compound, symmetry, functional, average volume per atom [A^3/atom], experiment
Cl6RbRhTl, "P312, #149", r²SCAN+rVV10, 30.7, -
PtRh9V2, "P4/mmm, #123", r2SCAN, 13.7, -
Co2MgZr3, "P4/mmm, #123", r2SCAN, 18.5, -
CuY2Zn, "P4/mmm, #123", r2SCAN, 21.7, -
Cu15Sr2Zn2, "R-3m, #166", r2SCAN, 14.3, -
AgSn5, "Cmmm, #65", r2SCAN, 25.9, -
F6HgPTl, "Cm, #8", r²SCAN+rVV10, 16.1, -
Ta4WMo, P4/mmm, r2SCAN, 17.2, -
BeK2S4Sn, "I-4, #82", r²SCAN+rVV10, 24.4, -
C6Hf5Sc, "C2/m, #12", r2SCAN, 12.5, -
Ba2InLaSe5, "Cmc2_1, #36", r²SCAN+rVV10, 30.9, -
BiLa2Se, "R-3m, #166", r²SCAN+rVV10, 32.1, -
Fe2MgNbO6, "P1, #1", r²SCAN+U, 10.8, -
Nb7Rh, "R-3m, #166", r2SCAN, 17.4, -
Hf3Ru4Y, "R-3m, #166", r2SCAN, 17.5, -
C18H4F4N4S4, "P-1, #2", r²SCAN+rVV10, 11.8, "volume = 12.15 Å³/atom (93 K, diffraction)"